First-principles data

Formula & Space group & System & measured & Theory & Remark & Result \\
\hline
Co₂NiSi₆ & Fmmm & - & - & r2SCAN & - & density of electronic states g(E) within roughly 0.4 eV on either side of the Fermi level 0.255 states/eV per atom \\
spinel CuCo₂S₄ & - & - & - & r2SCAN & - & density of electronic states g(E) within roughly 0.4 eV on either side of the Fermi level 0.430 states/eV per atom \\
NbW3S7Se & Pm & +2% uniaxial strain along [100] & - & PBE+D3(BJ) & - & density of electronic states g(E) within roughly 0.4 eV on either side of the Fermi level 0.230 states/eV per atom; energy relative to the unstrained structure 4.332 meV/atom; uniaxial stress (+ tensile, − compressive) 4.066 GPa \\
Ti₈CN₃ & C222 & external pressure of 4 GPa & - & LDA & - & density of electronic states g(E) within roughly 0.4 eV on either side of the Fermi level 0.507 states/eV per atom \\
Fe3C & Pnma & - & - & r2SCAN & - & density of electronic states g(E) within roughly 0.4 eV on either side of the Fermi level 0.563 states/eV per atom; spin polarization near the Fermi level -39.54 %; largest atomic spin magnetic moment 2.312 Bohr magnetons \\
ThCr2Si2-type LaCo₂P₂ & - & spin-polarized, FM & LaCo2P2 (tetragonal ThCr2Si2-type, I4/mmm): ordered moment 0.44 μB (for Co, neutron powder diffraction) & r2SCAN & - & density of electronic states g(E) within roughly 0.4 eV on either side of the Fermi level 0.625 states/eV per atom; spin polarization near the Fermi level 26.33 %; largest atomic spin magnetic moment 0.577 Bohr magnetons \\
Mn2Pt2GaBi & R3m & no spin & - & SCAN & - & density of electronic states g(E) within roughly 0.4 eV on either side of the Fermi level 1.633 states/eV per atom \\
Ca₂Cu & Pnma & +3.6% [100] uniaxial strain, lateral dimensions fixed & - & PBE & - & density of electronic states g(E) within roughly 0.4 eV on either side of the Fermi level 0.788 states/eV per atom \\
VNbO4 & Pmmm & +1.5% biaxial strain in the (001) plane & - & PBE & - & density of electronic states g(E) within roughly 0.4 eV on either side of the Fermi level 0.533 states/eV per atom; spin polarization near the Fermi level 69.85 %; largest atomic spin magnetic moment 1.589 Bohr magnetons; energy relative to the unstrained structure 6.778 meV/atom; mean biaxial stress (tension positive) 6.630 GPa \\
Sc₂TeSe & P3m1 & (0001) plane strained biaxially by +0.8% & - & vdW-DF2 & doubtful: the average over energy may be far from the value at the Fermi level itself, and can even change the other way & density of electronic states g(E) within roughly 0.4 eV on either side of the Fermi level 0.614 states/eV per atom \\
TiNbAlC & P3̄m1 & uniaxial strain ε = -1.5% along [0001] & - & PBEsol & - & density of electronic states g(E) within roughly 0.4 eV on either side of the Fermi level 0.361 states/eV per atom; energy relative to the unstrained structure 2.538 meV/atom; uniaxial stress (+ tensile, − compressive) -3.773 GPa \\
Nb₂CN & Pmmm & uniaxial strain ε = +2.25% along [010] & - & PBE & - & density of electronic states g(E) within roughly 0.4 eV on either side of the Fermi level 0.432 states/eV per atom; energy relative to the unstrained structure 6.718 meV/atom; uniaxial stress (+ tensile, − compressive) 8.700 GPa \\
PdCrO₂ & C2/m & - & PdCrO2 (R-3m): ordered moment 2.2 μB (for Cr, at 2 K, by neutron diffraction, on a single crystal) & r2SCAN & - & density of electronic states g(E) within roughly 0.4 eV on either side of the Fermi level 0.162 states/eV per atom; largest atomic spin magnetic moment 2.784 Bohr magnetons \\
Ta₂NbN₃ & Imm2 & (001) plane strained biaxially by +2.4%, remaining dimensions unchanged & - & PBE & - & density of electronic states g(E) within roughly 0.4 eV on either side of the Fermi level 0.136 states/eV per atom \\
Hf6CN5 & P-3m1 & +1% uniaxial strain along [1-100] & - & r²SCAN+rVV10 & - & density of electronic states g(E) within roughly 0.4 eV on either side of the Fermi level 0.264 states/eV per atom \\
CuRh₂O₄ & Fd3̄m & - & CuRh2O4 (tetragonally distorted spinel, I41/amd): ordered moment 0.56 μB (powder, for Cu, 4 K, neutron scattering) & LDA & - & density of electronic states g(E) within roughly 0.4 eV on either side of the Fermi level 0.662 states/eV per atom; largest atomic spin magnetic moment 0.000 Bohr magnetons \\
Mg2HgIn2Bi & Pm & - & - & PBEsol & - & density of electronic states g(E) within roughly 0.4 eV on either side of the Fermi level 0.403 states/eV per atom \\
VPt2Si3 & Pmc21 & +1.2% biaxial strain in the (001) plane & - & PBEsol & - & density of electronic states g(E) within roughly 0.4 eV on either side of the Fermi level 0.368 states/eV per atom; energy relative to the unstrained structure 4.353 meV/atom; mean biaxial stress (tension positive) 4.141 GPa \\
simple cubic Sb & - & - & - & PBE & - & density of electronic states g(E) within roughly 0.4 eV on either side of the Fermi level 0.486 states/eV per atom \\
RuCoIr₂Si₈ & P2/m & external pressure of 2.5 GPa & - & optB88-vdW & - & density of electronic states g(E) within roughly 0.4 eV on either side of the Fermi level 0.439 states/eV per atom \\
NbW₃O₈ & P2/m & - & - & r2SCAN & - & density of electronic states g(E) within roughly 0.4 eV on either side of the Fermi level 0.355 states/eV per atom \\
Hf₃CN₂ & C2/m & C2/m ordered phase, 44% dissimilar pairs & - & SCAN & - & density of electronic states g(E) within roughly 0.4 eV on either side of the Fermi level 0.235 states/eV per atom \\
CaMg₄Y & P6̄m2 & (0001) plane strained biaxially by -0.8% & - & WC & - & density of electronic states g(E) within roughly 0.4 eV on either side of the Fermi level 0.824 states/eV per atom; energy relative to the unstrained structure 0.894 meV/atom; mean biaxial stress (tension positive) -0.707 GPa \\
Ta₃NbCo₈ & R3m & (0001) plane strained biaxially by +3% & - & PBE & - & density of electronic states g(E) within roughly 0.4 eV on either side of the Fermi level 1.553 states/eV per atom; spin polarization near the Fermi level -14.51 %; largest atomic spin magnetic moment 0.719 Bohr magnetons; mean biaxial stress (tension positive) 11.67 GPa \\
LiLaBi₂O₇ & I4̄m2 & [100]–[001] shear strain: +5.4% & - & PBE & doubtful & density of electronic states g(E) within roughly 0.4 eV on either side of the Fermi level 0.165 states/eV per atom \\
IrPt₃Ni₄Si₈ & Pm & - & - & PBE & - & density of electronic states g(E) within roughly 0.4 eV on either side of the Fermi level 0.286 states/eV per atom \\
WMo₃N₂ & Cm & - & - & LAK & - & density of electronic states g(E) within roughly 0.4 eV on either side of the Fermi level 0.567 states/eV per atom \\
Mn2AsCl & P4mm & +2.4% biaxial strain in the (001) plane & - & LDA & doubtful & density of electronic states g(E) within roughly 0.4 eV on either side of the Fermi level 0.389 states/eV per atom \\
InAgO & Pma2 & +1.6% uniaxial strain along [010] & - & rev-vdW-DF2 & - & density of electronic states g(E) within roughly 0.4 eV on either side of the Fermi level 0.153 states/eV per atom; energy relative to the unstrained structure 0.317 meV/atom; uniaxial stress (+ tensile, − compressive) 0.365 GPa \\
orthorhombic TiNiSi & - & (001) plane strained biaxially by +3%, remaining dimensions unchanged & - & AM05 & - & density of electronic states g(E) within roughly 0.4 eV on either side of the Fermi level 0.596 states/eV per atom; energy relative to the unstrained structure 29.07 meV/atom; mean biaxial stress (tension positive) 11.04 GPa \\
WMo₂N₃ & C2/m & - & - & PBEsol & - & density of electronic states g(E) within roughly 0.4 eV on either side of the Fermi level 0.452 states/eV per atom \\
Ga2InB3As6 & P3m1 & - & - & rev-vdW-DF2 & - & density of electronic states g(E) within roughly 0.4 eV on either side of the Fermi level 0.395 states/eV per atom \\